Calculated properties

## Si2N2O, C migration by the interstitial mechanism, orthorhombic, charge 0
RPA+ on r2SCAN's orbitals results
remark: At the highest saddle the closed shell isn't the lowest electronic state; this method missed its lab check
migration barrier (in all three dimensions): 3.62 eV

## Lu1 Sb1 Zr1 (space group I4/mmm, no. 139), (001) facet, top layer Lu, then Sb
r2SCAN results
outer atoms move out from slab middle (Lu): -0.24 Å

## Ba1 Mg2 O7 Si2 (space group C2/c, no. 15), (110) facet, top layer half a plane of O, then O, from the bulk band edges
r2SCAN results
electron affinity: 1.76 eV

## Cu3 Sb4 Tb3 (space group I-43d, no. 220), v(Cu), under the most favorable growth conditions for the defect
r2SCAN with HSE06 band edges results
formation energy with Fermi level at valence band top (charge 0): 0.63 eV
formation energy with Fermi level at valence band top (charge -1): 0.64 eV

## bixbyite In2O3, Si(i) diffusion, q=+4
r2SCAN results
remark: this method missed its lab check
migration barrier (in all three dimensions): 2.34 eV

## InAlN2 (space group I-42d), N vacancy
r2SCAN with HSE06 band edges results
remark: further charges may be stable
unpaired electrons (charge +3): 0.00
unpaired electrons (charge +2): 1
unpaired electrons (charge +1): 0.00

## I2 Sn1 (space group P63mc, no. 186)
r2SCAN+rVV10 results
formation energy: -0.52 eV/atom
experimental value: I2 Sn1 (C2/m): formation enthalpy = -144 kJ/mol (at 298 K, from heats of solution)

## Ti9Se2 (space group Pbam), (100) surface, ending in half a plane of Ti over half a plane of Ti, half a plane of Ti, half a plane of Ti and Se
r2SCAN results
outer atoms move out from slab middle (Ti): -0.07 Å